Calculated properties

According to DFT-r2SCAN, Mn$_{2}$RhPd (Fm$\bar{3}$m) has a root-mean-square Fermi velocity of 6.32 10⁵ m/s and an excess of the majority spin's squared plasma frequency over the minority's of 5.3 eV².
At the r²SCAN+rVV10, from the Fermi surface level, Y7C3OI6 (Pmma) shows a mean plasma frequency of 1.40 eV.
At the DFT-PBEsol level, RbIr$_{4}$Si$_{3}$ (P4/mmm) shows a resistivity at 300 K of a square wire 8 nm wide of 27.1 μΩ cm.
At the DD-r²SCANH with spin-orbit coupling level, Ca2TiSnO6 (R3) shows an excess of the least direct gap over the band gap by DD-r2SCANH of 0.02 eV.
According to DFT-r2SCAN, SrTl$_{5}$ (P$\bar{6}$2m) has a density of 9.96 g/cm³, an energy above competing phases of 46 meV/atom, a cohesive energy of 2.21 eV/atom and a states at Fermi level of 0.48 per eV per atom.
According to DFT-r2SCAN, SnF$_{3}$ (I4/mmm) has a net magnetic moment of 0.00 μB per atom.
According to r²SCAN+rVV10, ordered Sn$_{0.5}$Ge$_{0.5}$Br$_{2}$ (Pnna) has a formation energy of -0.63 eV per atom.
At the r²SCAN+U level, Sm2CoAlO6 (P21/c) shows a formation energy of -3.13 eV per atom.
At the r²SCAN, of the electrons alone, at long wavelengths level, sellaite (MgF$_{2}$) shows a refractive index of 1.397 and a birefringence of 0.012. Measurements on MgF2 (P42/mnm) find a refractive index of 1.38 (approximate) and a size of the birefringence of 0.012 (single crystal, at 589.3 nm).
According to DFT-r2SCAN, TiSi (P$\bar{6}$m2) has a density of 3.50 g/cm³, a cohesive energy of 4.96 eV/atom and a states at Fermi level of 0.312 per eV per atom. In experiments on TiSi (Pnma), the density is 4.21 g/cm³ (X-ray).
According to DFT-r2SCAN, NbSbO4 (Pna21) has an electronic permittivity of 5.64, a lowest optical vibration of 46 cm⁻¹, a highest vibration at Γ, with the longitudinal shift of 907 cm⁻¹, a largest principal refractive index of 2.39 and a largest principal Born charge of Nb of 8.24 e.
At the DFT-r2SCAN level, C15 YRh$_{2}$ shows a volume of 17.6 Å³ per atom. In the lab, it shows a volume of 17.49 Å³/atom (diffraction).
At the HSE06+D3 level, YSbBr$_{6}$ (P312) shows a calculated band gap of 3.63 eV.
At the DFT-HSE06 level, CdSiP$_{2}$ chalcopyrite shows a volume of 21.2 Å³ per atom.
According to r²SCAN+rVV10, for one domain at 0 K, Ag$_{2}$MgI$_{4}$ (I$\bar{4}$2m) has a size of the longitudinal piezoelectric coefficient d along c of 0.0 pC/N.
At the DFT-r2SCAN level, La$_{4}$O$_{4}$Se$_{3}$ (Amm2) shows a density of 6.10 g/cm³, an energy above competing phases of -37 meV/atom and a cohesive energy of 6.28 eV/atom. Measurements on it find a density of 6.19 g/cm³ (single crystal, directly measured density).
According to DFT-r2SCAN, MgAgGa (Pnma) has a net magnetic moment of 0.00 μB per atom.
At the derived from perturbation theory for the dielectric response (r²SCAN) level, R-Nb$_{2}$O$_{5}$ (C2/m) shows a largest principal refractive index of 2.23 and a largest principal Born charge of Nb of 7.40 e.
At the DFT-HSE06 level, Ca$_{3}$Zr$_{2}$TiO$_{9}$ (Pnma) shows a calculated least direct gap of 3.92 eV.
At the an independent-particle absorption spectrum (r²SCAN, shifted to HSE06's gap) level, LiAgGe$_{2}$Te$_{3}$ (Cm) (gap: HSE06, wavelength: 589, thickness: 500) shows a calculated height of the onset of absorption above the band gap of 0.10 eV, a spread of the onset of absorption between polarisations of 0.47 eV, an absorption coefficient at 589 nm of 49.14 per μm, a limiting solar efficiency of a film 500 nm thick of 29.4 %, a refractive index at 589 nm of 5.76 and a birefringence at 589 nm of 0.726.
According to DD-r²SCANH with spin-orbit coupling, Cs$_{2}$AgPbCl$_{5}$ (Ima2) has a calculated band gap of 3.94 eV.
According to phonons alone in r²SCAN, at 300 K, Ni2InSb (P-6m2) has a mean free path of electrons at 300 K in r2SCAN of 12.8 nm.
At the time-dependent LDA level, Li3P (P6/mmm) shows a main peak of electron energy loss by TDDFT of 12.2 eV.
At the r²SCAN's bands fitted to HSE06's (with spin-orbit coupling) level, Ca$_{2}$PoI$_{2}$ (R$\bar{3}$m) (temperature: 300, bands: hse06, carriers: holes, doping: 19) shows a band gap of the bands used, in HSE06 with spin-orbit coupling of 2.29 eV.